DFT results

r2SCAN meta-GGA predicts that AlInP2 (#115) (uniaxial strain ε = -2.4% along [100]) has a volume of 22.7 Å³ per atom. PET-OMat-S (machine-learned potential) gives zinc-blende GeSi (#216) (biaxial ε∥ = -1.6%, (001) plane) a volume of 21.5 Å³ per atom. PBE+D3(BJ) gives C2GeSi (#187) (uniaxial strain ε = -2% along [1-100]) a volume of 14.2 Å³ per atom. In experiments on Na2Te (Fm-3m), the volume is 32.42 Å³/atom (diffraction). PBEsol+D3 gives Na2Te (#225) a volume of 30.7 Å³ per atom. Experiment gives CsF3Hg (Pm-3m) a volume of 19.09 Å³/atom (diffraction). PET-OMAD-S (machine-learned potential) predicts that cubic perovskite CsF3Hg has a volume of 19.1 Å³ per atom. r2SCAN meta-GGA gives Cd2MgTe3 (#119) a volume of 34.7 Å³ per atom. Measurements on unstrained LiN2P (I-42d) find a volume of 9.31 Å³/atom (diffraction). MACE-MPA-0 (machine-learned potential) predicts that chalcopyrite-type LiN2P (uniaxial strain ε = +1% along [100]) has a volume of 9.6 Å³ per atom. Experiment gives CuAlO2 (R-3m) a volume of 10.04 Å³/atom (diffraction). PET-OMat-S (machine-learned potential) predicts that delafossite CuAlO2 (R-3m) has a volume of 10.2 Å³ per atom. PET-OMAD-S (machine-learned potential) predicts that CuAu-ordered AsGa2P (#115) has a volume of 21.4 Å³ per atom. r2SCAN meta-GGA predicts that LuS4V (#141) has a volume of 23.2 Å³ per atom. DFT (PBEsol) predicts that CdSe2Zn (#156) has a volume of 25.2 Å³ per atom. In experiments on LiZnGe (P-6m2), the volume is 16.49 Å³/atom (diffraction). DFT-LDA predicts that LiZnGe (P63mc) has a volume of 15.2 Å³ per atom. When unstrained Os (P63/mmc) is measured, the volume is 13.99 Å³/atom (diffraction). DFT (PBEsol) gives Os (#194) (biaxial ε∥ = -0.8%, (0001) plane) a volume of 13.7 Å³ per atom. DFT-LDA gives Al2IrRh (#156) a volume of 14.1 Å³ per atom. DFT (PBEsol) gives CaCdO2 (#123) a volume of 13.3 Å³ per atom. DFT (PBE) gives C4MoSi3 (#156) a volume of 11.3 Å³ per atom.